r2SCAN meta-GGA gives Au5Cu4Al (P4/mmm) a density of states within about 0.4 eV of the Fermi level of 0.274 states/eV per atom. r²SCAN+SOC gives a neutral Al-site vacancy (VAl) (site 1 of 2) in Al4 La3 Si6 (P-3m1, no. 164) (52-atom host supercell) a density of states within about 0.4 eV of the Fermi level of 0.278 states/eV per atom. In the lab, Fe3 Sn1 (P63/mmc) shows an ordered moment of 2.2 μB (for Fe, saturation magnetisation). OFR2 predicts that Fe3 Sn1 (P63/mmc, no. 194) has a density of states within about 0.4 eV of the Fermi level of 0.603 states/eV per atom, a spin polarisation near the Fermi level of -11.38 % and a largest spin moment on one atom of 2.346 μB. r2SCAN meta-GGA predicts that a neutral Hf-on-Al antisite in Hf3AlN2 (P63/mmc) (48-atom cell) has a density of states within about 0.4 eV of the Fermi level of 0.297 states/eV per atom. HSE12s predicts that a neutral B-site vacancy (VB) in B1 Be4 (P4/nmm, no. 129) (40-atom host supercell) has a density of states within about 0.4 eV of the Fermi level of 0.111 states/eV per atom. SOGGA11 predicts that Sn on the In site (SnIn) in Co1 In2 Ti6 (P-62m, no. 189) (1-in-6 replacement) has a density of states within about 0.4 eV of the Fermi level of 1.339 states/eV per atom. r²SCAN-L gives Cu on the Ni site (CuNi) (site 1 of 2) in orthorhombic Ni2Si (1-in-16 replacement) a density of states within about 0.4 eV of the Fermi level of 0.415 states/eV per atom. DFT (PBEsol) predicts that Cr on the Nb site (CrNb) in ordered Ta0.75Nb0.25W (Pmmm, no. 47) (1-in-4 replacement) has a density of states within about 0.4 eV of the Fermi level of 0.684 states/eV per atom. r2SCAN meta-GGA predicts that Ag2 Co4 Nb1 Ti1 (P-4m2, no. 115) (remark: doubtful) has a density of states within about 0.4 eV of the Fermi level of 0.662 states/eV per atom, a spin polarisation near the Fermi level of -21.14 % and a largest spin moment on one atom of 1.301 μB. DFT (PBEsol) predicts that Si on the Bi site (SiBi) in Ag1 Bi2 Pt1 (P-3m1, no. 164) (1-in-18 replacement) has a density of states within about 0.4 eV of the Fermi level of 0.373 states/eV per atom. r2SCAN meta-GGA gives a neutral Co-site vacancy (VCo) (next to 8 Ga) in Co4 Ga3 Zn1 (P4/mmm, no. 123) (32-atom host supercell) (remark: doubtful: the average over energy may be far from the value at the Fermi level itself, and can even change the other way) a density of states within about 0.4 eV of the Fermi level of 0.442 states/eV per atom. HSE06 hybrid DFT gives Ca1 Pt7 Si2 Sr2 (C2/m, no. 12) a density of states within about 0.4 eV of the Fermi level of 0.280 states/eV per atom. r2SCAN meta-GGA gives Ca2 Ga4 Pd3 Pt1 (C222, no. 21) a density of states within about 0.4 eV of the Fermi level of 0.427 states/eV per atom. HSE06 hybrid DFT predicts that Al3 Co1 Cu2 Sc2 Zr1 (Amm2, no. 38) has a density of states within about 0.4 eV of the Fermi level of 0.589 states/eV per atom. HSEsol predicts that C on the N site (CN) (next to 3 Hf and 3 Sc) in Hf1 N3 Sc2 (P-3m1, no. 164) (1-in-12 replacement) has a density of states within about 0.4 eV of the Fermi level of 0.127 states/eV per atom. WC gives TaNb3Ru12 (Im-3m) a density of states within about 0.4 eV of the Fermi level of 1.118 states/eV per atom. HISS predicts that Pd on the Ru site (PdRu) in Nd1 Ru4 Sb12 (Im-3, no. 204) (with 12.5% palladium) has a density of states within about 0.4 eV of the Fermi level of 0.077 states/eV per atom, a spin polarisation near the Fermi level of 44.37 %, a net spin moment of the cell of 6 μB and a largest spin moment on one atom of 3.109 μB. DFT-LDA predicts that the neutral In self-interstitial (In_i) in As2 Ga3 In1 Sb2 (Pmm2, no. 25) (32-atom host supercell) has a density of states within about 0.4 eV of the Fermi level of 0.161 states/eV per atom. DFT (PBEsol) predicts that a neutral Pd vacancy (14-fold site) in V3Pd4 (P6/mmm) (28-atom cell) has a density of states within about 0.4 eV of the Fermi level of 0.958 states/eV per atom. HSE06 hybrid DFT predicts that Y4BS3 (Cmmm) has a density of states within about 0.4 eV of the Fermi level of 0.214 states/eV per atom, a shear modulus (Hill average) of 64.92 GPa, a Young's modulus (Hill average) of 157.2 GPa, a highest zone-centre vibration of the computed cell of 462.5 cm⁻¹, a Poisson's ratio (Hill average) of 0.211 and a longitudinal speed of sound in a polycrystal of 6.191 km/s. r²SCAN+D3(BJ) predicts that Fe substituting for Cu in CuAs2Se (P3m1) (1 in 9) has a density of states within about 0.4 eV of the Fermi level of 0.392 states/eV per atom, a spin polarisation near the Fermi level of 5.55 %, a net spin moment of the cell of 3.354 μB and a largest spin moment on one atom of 3.268 μB. DFT (PBEsol) predicts that C3 Si1 Ti1 W1 (P3m1, no. 156) has a density of states within about 0.4 eV of the Fermi level of 0.373 states/eV per atom. MS-PBEl predicts that Cu on the Sn site (CuSn) in Sn1 Ti3 (Pm-3m, no. 221) (1-in-8 replacement) has a density of states within about 0.4 eV of the Fermi level of 1.341 states/eV per atom. BLYP gives a neutral Ta-site vacancy (VTa) (site 3 of 3) in C6 Ta5 W1 (C2/m, no. 12) (36-atom host supercell) a density of states within about 0.4 eV of the Fermi level of 0.277 states/eV per atom.